Calculations on Sb (antimony) in No. 194 with AM05 yield a mean atomic volume of 26.0 Å³/atom. When Sb (P63/mmc) is measured, the volume is 25.11 Å³/atom (diffraction). Calculations on Nb2WHfO8 in No. 65 with PBEsol yield a mean atomic volume of 11.7 Å³/atom. With PBEsol, we obtain for W3Mo4 in No. 42 (at 4 GPa) a mean atomic volume of 15.3 Å³/atom. Calculations on LuAuAg in No. 107 with HSE06 yield a mean atomic volume of 20.3 Å³/atom. With BEEF-vdW, we obtain for Cr3W2 in No. 12 a mean atomic volume of 13.6 Å³/atom. With PET-OMAD-S (machine-learned potential), we obtain for Pb2Sn2MgS5 in No. 160 (at 2 GPa) a mean atomic volume of 22.5 Å³/atom. With LDA, we obtain for KNiO6I in No. 149 (+2.4% uniaxial strain along [0001]) a mean atomic volume of 14.1 Å³/atom. With PET-OMAD-S (machine-learned potential), we obtain for Sn4Mg2S3Se3 in No. 12 (at 6 GPa) a mean atomic volume of 21.1 Å³/atom.